Simulation summary

ordered MoS₀.₅Se₁.₅ [#12] by SevenNet-0+D3(BJ) (machine-learned potential) -> E_form -0.82 eV per atom
ThAu₂Al₂ [#129], neutral thorium vacancy, relative to the pure elements, supercell of 30 atoms by GGA-PBEsol -> formation energy E_f 4.08 eV
ordered NaCl₀.₂Br₀.₈ [#139] by HSE06 hybrid DFT -> calculated E_g^dir 5.386 eV
Mg2ZnO3 [Immm] by GGA-PBEsol -> calculated band-gap energy 2.79 eV
Ag, (001) facet, t_film = 6.2 Å by GGA-PBEsol -> vacuum work function 4.49 eV; vs experiment: work function 4.64 eV (fcc, single crystal, (001) face)
graphite (C) [#194], neutral lattice vacancy (site 2 of 2), (0001)-oriented, in-plane biaxial strain of +3%, supercell size 48 atoms by r2SCAN+rVV10 (remark: doubtful: the moment doesn't fit the electron count, so bands are partly filled on this k-mesh) -> net spin magnetic moment per cell 2.232 μB, highest spin magnetic moment among all atomic sites 0.276 μB
Ba2Mn2OSe2F2 [I4/mmm] by AM05 -> magnetic moment per atom 1.07 μ_B/atom
argutite (GeO₂), (001) facet, t_film = 5.8 Å by GGA-PBE -> surface formation energy 0.93 J m⁻²
La₃GaBr₃ [#221], sulfur at the bromine position, 1 out of 12 by PET-OMat-S (machine-learned potential) -> substitutional energy -0.46 eV
NiCu₉ [#187], silver at the copper position (site 1 of 5), 3.7% Ag doping by GGA-PBEsol -> N(E) within ~0.4 eV of E_F 0.452 states/eV per atom, net spin magnetic moment per cell 0.005 μB, highest spin magnetic moment among all atomic sites 0.002 μB
BaCd₂Sb₂ [#164], (101̄1) facet, t_film = 11.0 Å by GGA-PBEsol -> ionization energy 3.79 eV
Si₇C [#215] by GGA-PBE -> volume per atom 17.6 Å³ per atom
CoSn2 [I4/mcm], (101) surface, 4.2 Å film by GGA-PBE -> N(E) within ~0.2 eV of E_F 1.090 states/eV per atom
In₂Ga₄SeS₅, 2D sheet by GGA-PBE -> ionization energy 6.07 eV
hexagonal CdS, gallium at the cadmium position, 1 out of 18 by r2SCAN meta-GGA -> unit-cell parameter a 4.157 angstrom, c-axis length 6.784 angstrom, mean dopant–neighbour distance over the 4 closest atoms 2.358 angstrom, volume change per atom -0.351 %
Li₂GaAlO₄ [#12] by revPBE+D3(BJ) -> volume per atom 8.3 Å³ per atom
Ba₄Ti₃SnO₁₂ [#160] by MACE-MPA-0 (machine-learned potential) -> BaTiO₃–BaSnO₃ mixing energy (R3m endmembers as reference) 3.287 meV/atom
InGa₃Se₃S [#156], neutral gallium self-interstitial, simulation box of 32 atoms by PBE+D3(BJ) -> maximum atomic displacement in the host lattice 0.353 angstrom
InGaSb2, (11-20) film, about 9 Å thick, with P for the outermost Sb by HSE06@PBE -> ionization energy 5.24 eV
FeCoNi [I4mm], (100) surface, 5.0 Å film by DFT-LDA -> vacuum work function 4.44 eV
Bi₃Se₄ [#166], 2D sheet, thickness 1 layer by PBE+D3(BJ) -> vacuum work function 4.52 eV
AlAs, neutral aluminum-on-arsenic antisite, simulation box of 32 atoms by PBE+D3(BJ) -> calculated largest spacing between adjacent energy levels near the Fermi level 0.553 eV, calculated ε(lowest unoccupied) − ε(highest occupied) 0.000 eV; vs experiment: undoped AlAs (F-43m): band gap 2.15 eV (300 K)
Sr₂HfGeO₆ [#225] by GGA-PBE -> volume per atom 12.8 Å³ per atom
half-Heusler NbRuSb [F-43m] by MACE-MPA-0 (machine-learned potential) -> volume per atom 19.7 Å³ per atom
cuprite Cu₂O by DFT-LDA -> E_form -0.51 eV per atom; vs experiment: formation enthalpy -169 kJ/mol (298 K)
ordered W₀.₈Mo₀.₂N [#38] by r2SCAN meta-GGA -> E_form -0.21 eV per atom
Ga₃Al₂As₄Sb [#8], carbon at the arsenic position (site 2 of 4), 1 out of 12 by GGA-PBEsol -> calculated ε(lowest unoccupied) − ε(highest occupied) 0.000 eV
PtPdSi₂ [#11], arsenic at the silicon position (site 1 of 2), -3% biaxial strain in the (010) plane (indexed on the ordered cell), 1 in 16 by r2SCAN+D3(BJ)-ATM -> substitutional energy 0.98 eV
TiCrTa₂O₈ [#44] by r2SCAN meta-GGA -> magnetic moment per atom 0.33 μ_B/atom
In2GaAlN4 [I-4], neutral In-on-Ga antisite, 32-atom cell by mBJ -> calculated largest spacing between adjacent energy levels near the Fermi level 1.938 eV, calculated ε(lowest unoccupied) − ε(highest occupied) 1.938 eV
rock-salt SrSe, neutral selenium vacancy, simulation box of 32 atoms by PBE0 -> calculated largest spacing between adjacent energy levels near the Fermi level 2.241 eV, calculated ε(lowest unoccupied) − ε(highest occupied) 1.389 eV; vs experiment: undoped SrSe (Fm-3m): band gap 3.81 eV (single crystal, optical spectra)
ZrTi₃Pd₄Sn₄ [#215] by r2SCAN meta-GGA -> density 7.810 g/cm³, nearest-neighbor distance averaged over all atoms 2.684 angstrom, unit-cell parameter a 6.226 angstrom, average distance from Ti to its 4 nearest neighbors 2.684 angstrom, average distance from Zr to its 4 nearest neighbors 2.734 angstrom